{"formula": "InCo₆Sc₁₂", "sg": "#204", "case": "(321) surface", "xc": "r²SCAN", "electron work function [eV]": 3.56}
{"formula": "TlLa₃", "sg": "#221", "xc": "r²SCAN", "remark": "the magnetic order is undecided", "highest magnetic moment on any atom [Bohr magnetons]": 0.23, "μ_0M_s [T]": 0.09, "magnitude of the spin polarization at the Fermi level [%]": 17, "lowest energy among non-FM spin configurations, referenced to FM [meV per magnetic atom]": 3}
{"formula": "HgAg₂GeTe₄", "sg": "#82", "xc": "HSE06+D3", "calculated electronic band gap [eV]": 0.69}
{"formula": "Ti2Ni-type PdMg₂", "case": "(111) surface", "xc": "RPBE", "ΔE_H (RPBE) [eV]": -0.233, "RPBE adsorption energy of CO [eV]": -0.38, "RPBE-calculated ΔE_ads(H) − ΔE_ads(CO) [eV]": 0.15}
{"formula": "Mg3ZnS4", "sg": "Pmn21", "case": "(230) surface", "xc": "r2SCAN+rVV10", "surface energy per unit area [J m-2]": 0.70}
{"formula": "CsCl-type BePd", "case": "neutral vacancy on the Pd sublattice (V_Pd)", "xc": "r2SCAN with the RPA's correction", "RPA-corrected palladium vacancy formation energy [eV]": 2.21}
{"formula": "Ta₃Se₄", "sg": "#176", "xc": "r²SCAN", "net spin moment [μB/atom]": 0.00}
{"formula": "In₃Sr₇O₂", "sg": "#139", "xc": "r²SCAN", "surface energy of the most stable facet and termination [J m-2]": 0.35, "WF of the most easily formed facet in its most stable termination [eV]": 2.95}
{"formula": "Hf₃Ca₂O₈", "sg": "#12", "case": "Ag in an interstitial position (Agᵢ)", "xc": "the study of a defect (r2SCAN, against HSE06's band edges)", "ΔEf of the defect at midgap under optimal growth conditions for its formation [eV]": 2.32, "ΔEf of the interstitial (EF at mid-gap, μ of the pure element) [eV]": 2.32}
{"formula": "Pd₄CaSi₂", "sg": "#136", "case": "(111) surface", "xc": "r²SCAN", "surface energy per unit area [J m-2]": 1.41}
{"formula": "Au₂PdTe₆", "sg": "#162", "xc": "r2SCAN+rVV10", "interlayer sliding barrier [meV/Å^2]": 20.20, "sliding energy barrier (higher value if there are two interlayer gaps) [meV/Å^2]": 20.20}
{"formula": "LaS₃", "sg": "#63", "xc": "r2SCAN+D4", "bulk modulus K [GPa]": 51}
{"formula": "NdTaO4", "sg": "P2/c", "xc": "HSE", "formation energy from the elements [eV atom⁻¹]": -3.33}
{"formula": "defect chalcopyrite Al₂ZnSe₄", "xc": "the study of doping limits (r2SCAN, against HSE06's band edges)", "n-type dopability limit below the conduction-band minimum (CBM) [eV]": 0.409, "p-type pinning level E_pin − E_VBM [eV]": 0.88}
{"formula": "Sc17Mo3TcO36", "sg": "P1", "xc": "r²SCAN", "V/N [Å3/atom]": 11.3}
{"formula": "CuCa", "sg": "#62", "case": "(101) surface", "xc": "r2SCAN+rVV10", "surface energy per unit area [J m-2]": 0.83}
{"formula": "NiScB₂", "sg": "#62", "xc": "r²SCAN", "elastic shear modulus [GPa]": 148, "elastic modulus (E) [GPa]": 354}
{"formula": "Zr₃Ba₂S₈", "sg": "#12", "case": "(201) surface", "xc": "r2SCAN+rVV10", "surface energy per unit area [J m-2]": 0.60}
{"formula": "V₂Ba₃O₈", "sg": "#166", "xc": "r2SCAN+rVV10, quasi-harmonic to first order", "direction-averaged linear expansion coefficient αL(300 K) computed with the r2SCAN functional [10⁻⁶/K]": 13.8, "mean linear CTE (300–1000 K, r2SCAN) [10⁻⁶/K]": 14.7, "average Grüneisen parameter at room temperature (r2SCAN)": 1.62, "constant-volume thermal pressure coefficient at room temperature from the r2SCAN functional [MPa/K]": 3.33}
{"formula": "Y3Pd5", "sg": "P-62m", "xc": "r²SCAN", "net spin moment [μB/atom]": 0.00}
{"formula": "fcc Ne", "xc": "rev-vdW-DF2", "V/N [Å3/atom]": 22.3}
{"formula": "Sc₆As₂S", "sg": "#189", "case": "(101̄0) surface", "xc": "r²SCAN", "surface energy per unit area [J m-2]": 1.08}
{"formula": "SnAc₂Te", "sg": "#141", "case": "neutral vacancy on the Sn sublattice (V_Sn)", "xc": "r2SCAN+rVV10", "change in net magnetic moment per vacancy [Bohr magnetons]": 0.00}
{"formula": "PdSe", "sg": "#194", "xc": "r2SCAN+rVV10", "V/N [Å3/atom]": 18.1, "experimental value": "PdSe (P42/mbc): volume = 19.50 Å³/atom (153 K, diffraction)"}